Computed values

* copper gallium sulfide [P63/mmc]: PBEsol volume 19.0 Å3/atom [expt.: CuGaS2 (I-42d): volume 18.72 Å³/atom (diffraction)]
* SnGeO2 [Cmc21]: TASK calculated band gap E_g 2.48 eV
* TiZr2HfO8 [P-4m2]: PBEsol+U calculated lowest direct band-gap energy E_dir 2.818 eV
* Zr2Sr3O7 [I4/mmm]: SevenNet-l3i5 (machine-learned potential) volume 15.5 Å3/atom
* β-silicon nitride: WC directionally averaged hole effective mass (harmonic mean) 1.002 m0
* Pt2NiCu3 [P-3m1], -1% biaxial strain in the (0001) plane: EAM (force field) ΔE vs. the undeformed cell 2.154 meV atom⁻¹, average in-plane stress (tensile positive) -2.846 GPa
* Ti3NbSe8 [P-4m2], pressure: 1 GPa: r2SCAN (remark: doubtful) electronic density of states near the Fermi level (within about 0.4 eV) 0.446 states/eV per atom, spin polarisation of the electronic states near the Fermi level 45.04 %
* AlAs [Pa-3]: PBE0 calculated lowest direct band-gap energy E_dir 1.767 eV [expt.: AlAs (zincblende, F-43m): smallest direct gap 2.95 eV (300 K)]
* GaInCu2Se4 [I-42m], +2.25% uniaxial deformation along [001], cell otherwise fixed: AM05 ΔE vs. the undeformed cell 2.853 meV atom⁻¹, uniaxial normal stress (compression negative) 1.708 GPa
* Ag2SnWS6 [R3]: rev-vdW-DF2 (remark: doubtful: it includes the strain energy of another functional's geometry) enthalpy of formation -0.31 eV atom⁻¹
* M'-type yttrium tantalate, input structure: Pc, No. 7: HSE06@PBE calculated lowest direct band-gap energy E_dir 6.372 eV [expt.: YTaO4 (C2/c): band gap 5.0 eV (transmittance)]
* Si2N2O [Cmc21]: LDA calculated lowest direct band-gap energy E_dir 5.827 eV
* Li4NH [I41/a], -2% biaxial strain in the (100) plane: PBEsol conduction-band effective mass 0.48 m0
* Ge4SSe3 [Pm], biaxial ε_∥ = +1%, (001) plane: rev-vdW-DF2 conduction-band effective mass 0.25 m0
* Zn3MnSeTe3 [Amm2], pressure: 4 GPa: TASK maximum spin magnetic moment on a single atom 4.393 μB
* PtZrP2Cl2 [Pm]: PBE+D3(BJ) volume 20.8 Å3/atom
* Au2Pb [Fd-3m], +2.4% biaxial strain in the (110) plane: WC average in-plane stress (tensile positive) 2.669 GPa
* GaAlY2O6 [R3]: MACE-MPA-0 (machine-learned potential) (remark: without LO-TO splitting) highest phonon wavenumber at q = 0 (without LO–TO splitting) 704 cm⁻¹
* ZrHfSe4 [Cmmm], in the unit cell of HfTiSe4: WC electronic density of states near the Fermi level (within about 0.2 eV) 0.106 states/eV per atom
* V4SrCs2O12 [P4/mmm]: PBE0 calculated lowest direct band-gap energy E_dir 4.877 eV
* fcc tantalum: PW91 electronic density of states near the Fermi level (within about 0.2 eV) 1.239 states/eV per atom, Fermi velocity averaged over the Fermi surface 5.541 10⁵ m/s
* Mn6SnGeC2 [P4/mmm]: PBE total magnetic moment per atom 0.65 Bohr magnetons per atom [expt.: MnSn0.166667Ge0.166667C0.333333 (alloy, Pm-3m): saturation moment per atom 0.144 μB (1.8 K, isothermal magnetization M(H))]
* Nb3TaN4 [Pmm2]: MS2 directionally averaged hole effective mass (harmonic mean) 0.204 m0
* SnPI [Cm], +2.25% shear strain between [010] and [001]: r2SCAN ΔE vs. the undeformed cell 0.782 meV atom⁻¹, shear stress 0.346 GPa